[MACE-MPA-0+D3(BJ) (machine-learned potential)] InAlTe3 [C2/m] (remark: without LO-TO splitting): highest Γ-point phonon frequency = 304 cm⁻¹
[r2SCAN] HgCd2Te3 [Cmc21, orthorhombic] (remark: without LO-TO splitting): highest Γ-point phonon frequency = 149 cm⁻¹
[LDA] L10 AuCu [P4/mmm], -2.4% uniaxial strain along [001] (remark: without LO-TO splitting): highest Γ-point phonon frequency = 214 cm⁻¹
[r²SCAN+D4] CuBC4N4 [P-43m], -4.5% uniaxial strain along [001] (remark: without LO-TO splitting): highest Γ-point phonon frequency = 2330 cm⁻¹
[SevenNet-0 (machine-learned potential)] Sc2HfO4 [Cmmm] (remark: without LO-TO splitting): highest Γ-point phonon frequency = 447 cm⁻¹
[r2SCAN] SnGeSi4 [Imm2, orthorhombic], under 1 GPa pressure (remark: without LO-TO splitting): highest Γ-point phonon frequency = 471 cm⁻¹
[PBEsol] CrMo3 [Immm, orthorhombic], (001) in-plane biaxial strain of +2% (remark: without LO-TO splitting): highest Γ-point phonon frequency = 285 cm⁻¹
[PBEsol] BaP4 [P21/c, monoclinic] (remark: without LO-TO splitting): highest Γ-point phonon frequency = 464 cm⁻¹
[r2SCAN] NiCoGe2Si2 [R-3m, rhombohedral] (remark: without LO-TO splitting): highest Γ-point phonon frequency = 330 cm⁻¹
[r2SCAN] Bi3AgS6 [P-1, triclinic] (remark: doubtful: differences from other cells or methods may come from unequal k-meshes, smearings or other settings; without LO-TO splitting): highest Γ-point phonon frequency = 325 cm⁻¹
[PBEsol] VTaN2 [P321, trigonal] (remark: without LO-TO splitting): highest Γ-point phonon frequency = 776 cm⁻¹
[PBEsol] Ca2O2Cl3 [C2/m], -2% uniaxial strain along [100] (remark: without LO-TO splitting): highest Γ-point phonon frequency = 1143 cm⁻¹
[GAM] VPt3 [Pm-3m], -1.5% uniaxial strain along [001] (remark: without LO-TO splitting): highest Γ-point phonon frequency = 213 cm⁻¹
[PBEsol] ordered In0.8Ga0.2P0.6As0.4 [R3m, rhombohedral] (remark: without LO-TO splitting): highest Γ-point phonon frequency = 326 cm⁻¹
[PET-OMat-S (machine-learned potential)] ordered Mg3Al0.5In0.5 [P4/mmm, tetragonal] (remark: without LO-TO splitting): highest Γ-point phonon frequency = 247 cm⁻¹
[PBEsol] AlAgCsFrCl6 [F-43m, cubic] (remark: without LO-TO splitting): highest Γ-point phonon frequency = 310 cm⁻¹
[PBEsol] ordered CdS0.25Se0.75 [Pmn21, orthorhombic], under 1.5 GPa pressure (remark: without LO-TO splitting): highest Γ-point phonon frequency = 279 cm⁻¹
[r²SCAN+D3(BJ)] TlCl2Br [Cm, monoclinic] (remark: without LO-TO splitting): highest Γ-point phonon frequency = 242 cm⁻¹
[SevenNet-l3i5 (machine-learned potential)] ZnInTlSiTe4 [I222, orthorhombic], uniaxially strained by +1% along [100] (remark: without LO-TO splitting): highest Γ-point phonon frequency = 326 cm⁻¹
[r2SCAN] SnSc3 [P63/mmc, hexagonal] (remark: without LO-TO splitting): highest Γ-point phonon frequency = 253 cm⁻¹
[r2SCAN] CsAuMnTe2 [Cmme] (remark: not the ground state; without LO-TO splitting): highest Γ-point phonon frequency = 203 cm⁻¹
[PBEsol] Cu3Ti [I4/mmm, tetragonal], constrained to the TiAl3 lattice (remark: without LO-TO splitting): highest Γ-point phonon frequency = 178 cm⁻¹
[PET-MAD-S 1.6 (machine-learned potential)] ZnCs2F4 [I4/mmm, tetragonal] (remark: without LO-TO splitting): highest Γ-point phonon frequency = 387 cm⁻¹
[vdW-DF2] Sc2S [P4/nmm] (remark: without LO-TO splitting): highest Γ-point phonon frequency = 314 cm⁻¹
[PET-MAD-S 1.6 (machine-learned potential)] BaSbH [R3m, rhombohedral] (remark: without LO-TO splitting): highest Γ-point phonon frequency = 1796 cm⁻¹
[PET-OMat-S (machine-learned potential)] CoSrSi [P4/nmm, tetragonal] (remark: without LO-TO splitting): highest Γ-point phonon frequency = 373 cm⁻¹
[r²SCAN+D3(BJ)] H [P63/mmc, hexagonal], under 4 GPa pressure (remark: without LO-TO splitting): highest Γ-point phonon frequency = 4491 cm⁻¹
[HSE06] CdTi2 [I4/mmm, tetragonal], constrained to the Ti2Ir lattice (remark: without LO-TO splitting): highest Γ-point phonon frequency = 370 cm⁻¹
[PBEsol] BiAsO4 [I41/a] (remark: without LO-TO splitting): highest Γ-point phonon frequency = 780 cm⁻¹
[r2SCAN] CsRbCaClI3 [Imm2] (remark: without LO-TO splitting): highest Γ-point phonon frequency = 272 cm⁻¹
[PET-MAD-S 1.6+D3(BJ) (machine-learned potential)] beta-V2O5 (remark: without LO-TO splitting): highest Γ-point phonon frequency = 1057 cm⁻¹ [experimental value: highest zone-centre phonon 1017 cm⁻¹ (powder, Raman spectroscopy)]
[MACE-MPA-0 (machine-learned potential)] TaVCN [P-6m2, hexagonal] (remark: without LO-TO splitting): highest Γ-point phonon frequency = 404 cm⁻¹